Q: What does PET-OMat-S (machine-learned potential) give for MnCoNiGe in F-43m?
A: The wavenumber of the lowest-lying optical phonon at the Brillouin zone centre (negative if imaginary) is 166.9 cm-1.

Q: What does RPBE give for Bi<sub>2</sub>LaLi<sub>3</sub> in P-3m1 (-2% biaxial strain in the (0001) plane)?
A: The wavenumber of the lowest-lying optical phonon at the Brillouin zone centre (negative if imaginary) is 60.18 cm-1.

Task: estimate the r2SCAN result for FeB-type titanium monosilicide in Pnma (+1.5% uniaxial strain along [010]).
Answer: wavenumber of the lowest-lying optical phonon at the Brillouin zone centre (negative if imaginary) 174.9 cm-1

Task: estimate the PET-OMAD-S (machine-learned potential) result for anti-NiAs-type niobium mononitride (+1% uniaxial strain along [0001]).
Answer: wavenumber of the lowest-lying optical phonon at the Brillouin zone centre (negative if imaginary) 183.8 cm-1

Q: What does SevenNet-l3i5 (machine-learned potential) give for NbWO5 in I4mm?
A: The wavenumber of the lowest-lying optical phonon at the Brillouin zone centre (negative if imaginary) is -209.9 cm-1.

Task: estimate the PET-OMat-S (machine-learned potential) result for TaW<sub>3</sub>GeSi<sub>7</sub> in Cm.
Answer: wavenumber of the lowest-lying optical phonon at the Brillouin zone centre (negative if imaginary) 97.67 cm-1

Q: What does PBEsol give for Mg<sub>3</sub>SbBi in P3m1?
A: The wavenumber of the lowest-lying optical phonon at the Brillouin zone centre (negative if imaginary) is 64.72 cm-1.

Task: estimate the PET-MAD-S 1.6 (machine-learned potential) result for HfSrCl<sub>2</sub> in P-3m1.
Answer: wavenumber of the lowest-lying optical phonon at the Brillouin zone centre (negative if imaginary) 61.45 cm-1

Q: What does WC give for fluorite-type lead difluoride?
A: The wavenumber of the lowest-lying optical phonon at the Brillouin zone centre (negative if imaginary) is 117.6 cm-1.

Q: What does PET-OMat-S (machine-learned potential) give for TiV2NbO8 in Cmm2?
A: The wavenumber of the lowest-lying optical phonon at the Brillouin zone centre (negative if imaginary) is -82.52 cm-1.

Task: estimate the PW91 result for InScN<sub>2</sub> in P4/mmm (-1% uniaxial strain along [110]).
Answer: wavenumber of the lowest-lying optical phonon at the Brillouin zone centre (negative if imaginary) 140.7 cm-1

Q: What does PBE+D3(BJ) give for zinc-blende InP in F-43m (+2% biaxial strain in the (001) plane)?
A: The wavenumber of the lowest-lying optical phonon at the Brillouin zone centre (negative if imaginary) is 288.0 cm-1.

Task: estimate the r2SCAN+rVV10 result for W3MoS8 in P-6m2 (+1% uniaxial strain along [1-100]).
Answer: wavenumber of the lowest-lying optical phonon at the Brillouin zone centre (negative if imaginary) 17.24 cm-1

Task: estimate the PBE+D3(BJ) result for 2H-SnS2 in P-3m1 (-0.8% biaxial strain in the (0001) plane).
Answer: wavenumber of the lowest-lying optical phonon at the Brillouin zone centre (negative if imaginary) 204.6 cm-1, ⟨ε<sub>∞</sub>⟩ 8.009 and long-wavelength refractive index n<sub>∞</sub> averaged over polarisation directions 2.830
In experiments on unstrained SnS2 (CdI2 type, P-3m1), the refractive index is 2.72 (single crystal, at 2100 nm, in the basal plane, 300 K, reflectivity). In experiments on unstrained SnS2 (P-3m1), the electronic permittivity is 5.7 (along c).

Q: What does MACE-MPA-0 (machine-learned potential) give for NiScSb in F-43m (on the lattice of ScPtSb)?
A: The wavenumber of the lowest-lying optical phonon at the Brillouin zone centre (negative if imaginary) is 153.7 cm-1.

Task: estimate the optB88-vdW result for rock-salt AgF in Fm-3m (+1.2% uniaxial strain along [001]) (remark: doubtful).
Answer: wavenumber of the lowest-lying optical phonon at the Brillouin zone centre (negative if imaginary) 151.9 cm-1

Q: What does PBE+rVV10L give for a two-dimensional crystal of SnSSe (+1.6% biaxial strain in its plane)?
A: The wavenumber of the lowest-lying optical phonon at the Brillouin zone centre (negative if imaginary) is 129.3 cm-1.

Q: What does SevenNet-l3i5 (machine-learned potential) give for epsilon-iron monosilicide in P2<sub>1</sub>3 (+1.6% biaxial strain in the (001) plane, other dimensions held)?
A: The wavenumber of the lowest-lying optical phonon at the Brillouin zone centre (negative if imaginary) is 139.1 cm-1.

Task: estimate the MACE-MPA-0 (machine-learned potential) result for CdAl2O4 in R3m.
Answer: wavenumber of the lowest-lying optical phonon at the Brillouin zone centre (negative if imaginary) 90.07 cm-1

Q: What does PBE give for rutile HfO2 in P42/mnm (+2.4% biaxial strain in the (001) plane)?
A: The wavenumber of the lowest-lying optical phonon at the Brillouin zone centre (negative if imaginary) is 94.22 cm-1 and the ⟨ε<sub>∞</sub>⟩ is 4.618.
As measured, unstrained HfO2 (phase not stated) has an electronic permittivity of 4 (refractive index squared).

Task: estimate the PBE result for CuScO<sub>2</sub> (copper scandium oxide) in P6<sub>3</sub>/mmc (on the lattice of CuGaO2).
Answer: wavenumber of the lowest-lying optical phonon at the Brillouin zone centre (negative if imaginary) 32.37 cm-1

Q: What does PBEsol give for LaNaTe<sub>2</sub> in R-3m?
A: The wavenumber of the lowest-lying optical phonon at the Brillouin zone centre (negative if imaginary) is 89.57 cm-1, the ⟨ε<sub>∞</sub>⟩ is 7.426, the long-wavelength refractive index n<sub>∞</sub> averaged over polarisation directions is 2.725 and the optical birefringence (extraordinary minus ordinary) is -0.335.

Task: estimate the SevenNet-l3i5 (machine-learned potential) result for NbSb<sub>2</sub>O<sub>6</sub> in Pbca.
Answer: wavenumber of the lowest-lying optical phonon at the Brillouin zone centre (negative if imaginary) -219.0 cm-1

Task: estimate the PET-OMat-S (machine-learned potential) result for Sc<sub>4</sub>GaN<sub>5</sub> in R3m.
Answer: wavenumber of the lowest-lying optical phonon at the Brillouin zone centre (negative if imaginary) 64.69 cm-1

Q: What does BLYP give for Ga<sub>4</sub>SbAs<sub>3</sub> in P-43m (on the lattice of In4SbAs3) (remark: doubtful)?
A: The wavenumber of the lowest-lying optical phonon at the Brillouin zone centre (negative if imaginary) is 70.26 cm-1.

Task: estimate the PET-OMat-S (machine-learned potential) result for HfZrGe2O8 in Pmmm.
Answer: wavenumber of the lowest-lying optical phonon at the Brillouin zone centre (negative if imaginary) 47.27 cm-1

Task: estimate the rigid-ion Morse (force field) result for cuprite (dicopper oxide) (-3% uniaxial strain along [111]).
Answer: wavenumber of the lowest-lying optical phonon at the Brillouin zone centre (negative if imaginary) -49.97 cm-1

Task: estimate the PBE result for SnO<sub>2</sub> (stannic oxide) in P3<sub>2</sub>21.
Answer: wavenumber of the lowest-lying optical phonon at the Brillouin zone centre (negative if imaginary) 95.04 cm-1

Task: estimate the PBEsol result for NaCl (table salt) (+3% uniaxial strain along [111]).
Answer: wavenumber of the lowest-lying optical phonon at the Brillouin zone centre (negative if imaginary) 163.7 cm-1, ⟨ε<sub>∞</sub>⟩ 2.560, long-wavelength refractive index n<sub>∞</sub> averaged over polarisation directions 1.600 and optical birefringence (extraordinary minus ordinary) 0.000
In the lab, unstrained NaCl (Fm-3m) shows an electronic permittivity of 2.34. In the lab, unstrained NaCl (rocksalt, Fm-3m) shows a refractive index of 1.544 (white light).

Q: What does SevenNet-l3i5 (machine-learned potential) give for rhombohedral Sb in R-3m?
A: The wavenumber of the lowest-lying optical phonon at the Brillouin zone centre (negative if imaginary) is 94.81 cm-1.

Q: What does SevenNet-l3i5+D3(BJ) (machine-learned potential) give for LiRbClBr in R3m?
A: The wavenumber of the lowest-lying optical phonon at the Brillouin zone centre (negative if imaginary) is 72.23 cm-1.

Q: What does GFN1-xTB (tight binding) give for CuPt-ordered In2PAs in R3m?
A: The wavenumber of the lowest-lying optical phonon at the Brillouin zone centre (negative if imaginary) is 28.88 cm-1.